First-principles data

Calculations on Au6PdHf in C2 with r²SCAN yield a volumetric mass density of 17.46 g/cm^3, a mean nearest-neighbor separation of 2.860 Å, an a-axis lattice constant of 8.912 Å, a b lattice parameter of 12.70 Å, a unit-cell parameter c of 8.388 Å and a conventional unit cell angle β of 118.1 °.
With PBEsol, we obtain for Pr2O2Se in P-3m1 a volumetric mass density of 7.096 g/cm^3, a mean nearest-neighbor separation of 2.472 Å, an a-axis lattice constant of 3.913 Å, a unit-cell parameter c of 6.930 Å and a ⟨d⟩ from the Se site to its 6 NNs of 3.016 Å. In the lab, it shows a density of 6.65 g/cm³ (hexagonal) and a = 4.009, c = 7.031 Å (diffraction).
With PBEsol, we obtain for wurtzite BeO in P63mc (-1.2% uniaxial strain along [1-100]) a CBM effective mass of 0.59 m0.
With PBEsol, we obtain for Mg3Hg2STe4 in R3m a volumetric mass density of 5.344 g/cm^3, a mean nearest-neighbor separation of 2.711 Å, an a-axis lattice constant of 4.474 Å, a unit-cell parameter c of 54.65 Å and a ⟨d⟩ from the Mg site to its 4 NNs of 2.733 Å.
With Stillinger-Weber (force field), we obtain for Cd4Se2STe in P1 (P1 order with 60% unlike pairs) a total-energy difference E − E(ordered Cm) of -2.528 meV atom⁻¹.
With MS-PBEl, we obtain for Zn3Au5 in P4/mmm (+0.5% biaxial strain in the (001) plane) a mean density of states in a window of roughly ±0.2 eV centred on EF of 0.230 states/eV per atom.
Calculations on SnMg6O8 in Fm-3m with RPA@r2SCAN yield a ΔHf of -2.8 eV per atom.
Calculations on GaNa4I5 in C2/m with PET-OMat-S (machine-learned potential) yield a compression modulus of 16 GPa.
With r2SCAN+D3(BJ), we obtain for NbSBr2 in C2 a ΔHf of -1.2 eV per atom.
Calculations on Pt4HfSe7Te3 in P3m1 (on the lattice of HfSn4Se7Te3) with HSE06 yield a mean density of states in a window of roughly ±0.4 eV centred on EF of 0.185 states/eV per atom.
With PET-OMat-S (machine-learned potential), we obtain for Pd2Y2O5 in P42/m (on the lattice of Y2Co2O5) an elastic stiffness coefficient c44 of 46.74 GPa, a polycrystalline Poisson's ratio ν (Hill average) of 0.358, a longitudinal sound velocity vl (polycrystalline) of 6.247 km/s, a transverse elastic wave velocity in the polycrystal of 2.938 km/s and a Debye temperature from elastic constants of 432.8 K.
Calculations on SiSn in P63mc (+1% biaxial strain in the (0001) plane) with B3PW91 yield a calculated direct band gap of 1.031 eV.
With evGW0@r2SCAN, we obtain for SnInNaTe4 in I-4 a calculated direct band gap of 2.654 eV.
Calculations on Fe4VTi3 in P4/mmm with MACE-MPA-0 (machine-learned potential) (remark: without LO-TO splitting) yield a highest optical phonon frequency at Γ of 344 cm⁻¹.
With r²SCAN, we obtain for GaPt2Ni3 in Cmmm a mean density of states in a window of roughly ±0.2 eV centred on EF of 1.022 states/eV per atom.
With r²SCAN, we obtain for Cu2SiSe3 in Cc (-1.6% biaxial strain in the (010) plane) an a-axis lattice constant of 6.571 Å, a b lattice parameter of 11.88 Å, a unit-cell parameter c of 6.573 Å, a volumetric mass density of 5.352 g/cm^3, a mean nearest-neighbor separation of 2.311 Å and a minimum first-shell coordination distance d_min of Cu of 2.370 Å. Measurements on Cu2SiSe3 (Cc) find a = 6.669, b = 11.797, c = 6.633 Å (single crystal, single-crystal X-ray diffraction, on the paper's own axes). Measurements on unstrained Cu2SiSe3 (β, monoclinic, Cc) find a density of 5.237 g/cm³ (X-ray density).
With PBEsol, we obtain for alpha-Zn3P2 (remark: doubtful: the gap is so narrow that the bands may be inverted) a CBM effective mass of 0.15 m0.
With vdW-DF-C09, we obtain for Al6Rh2PtCo2Ru in Pmm2 a mean density of states in a window of roughly ±0.4 eV centred on EF of 0.348 states/eV per atom.
Calculations on Zr4N2SbS in P-6m2 with SevenNet-l3i5 (machine-learned potential) (remark: doubtful: it relaxed to a cell whose proportions differ from the given one's by over 8%) yield a lowest zone-centre optic mode frequency (negative when imaginary) of 66.20 cm⁻¹.
Calculations on CuAu3S2 in I41/amd with PBEsol yield a volume per atom of 19 A^3/atom.
Calculations on SnCaTe2 in P4/mmm with r²SCAN yield a mh* (harmonic average over directions) of 0.049 m0, an isotropic shear modulus μ (Hill approximation) of 25.23 GPa, a VRH Young's modulus of 63.02 GPa, an elastic stiffness coefficient c11 of 77.91 GPa, an elastic stiffness coefficient c12 of 39.88 GPa and an elastic stiffness coefficient c13 of 10.62 GPa.
Calculations on Nb4Ta3 in I4/mmm with MACE-MPA-0 (machine-learned potential) yield an elastic stiffness coefficient c44 of 4.48 GPa, a polycrystalline Poisson's ratio ν (Hill average) of 0.459, a longitudinal sound velocity vl (polycrystalline) of 4.010 km/s, a transverse elastic wave velocity in the polycrystal of 1.099 km/s and a Debye temperature from elastic constants of 141.7 K.
Calculations on In4CuPd5 in P4/mmm with PBEsol yield a ΔHf of -0.5 eV per atom.
Calculations on AlIn2AgLa in I-4m2 with BEEF-vdW yield a volume per atom of 25 A^3/atom.
Calculations on BiTlSTe in R3m with PBEsol yield a compression modulus of 39 GPa.
Calculations on SnGe4SeTe4 in I4/mmm with PBEsol yield a volume per atom of 26 A^3/atom.
Calculations on ordered Cs0.5Rb0.5LaO2 in P-6m2 (-3% uniaxial strain along [1-100]) with HSE06 yield a photon energy at which the absorption coefficient reaches 10 μm⁻¹ of 5.596 eV, a spectral reflectance at 589 nm of 9.436 %, an optical constant n at 589 nm of 1.887, an Im(ñ) at 589 nm of 0.000, an optical constant n at 193 nm of 2.273 and an Im(ñ) at 193 nm of 0.339.
With PBEsol, we obtain for Sn3SiC in Ima2 (at 4 GPa) (remark: doubtful) a mean density of states in a window of roughly ±0.2 eV centred on EF of 0.292 states/eV per atom.
Calculations on TaNb2MoC4 in P1 (Cm order) with LDA (remark: doubtful: it includes the strain energy of another functional's geometry) yield a total-energy difference E − E(ordered C2/m) of -0.466 meV atom⁻¹.
With LDA, we obtain for Ni2Pt3CoSi3 in Imm2 (+1.5% uniaxial strain along [001]) a mean density of states in a window of roughly ±0.2 eV centred on EF of 0.700 states/eV per atom.
With r2SCAN0, we obtain for Sn4Mg3GeO8 in Pm (at 1.5 GPa) a calculated VBM–CBM gap of 1.8 eV.
With HSE06+D3, we obtain for Ga4In2TeS3Se2 in Cm (+1.5% shear strain between [010] and [001]) a calculated direct band gap of 1.979 eV, a strain-induced change in total energy of 0.213 meV atom⁻¹ and a τ of 0.154 GPa.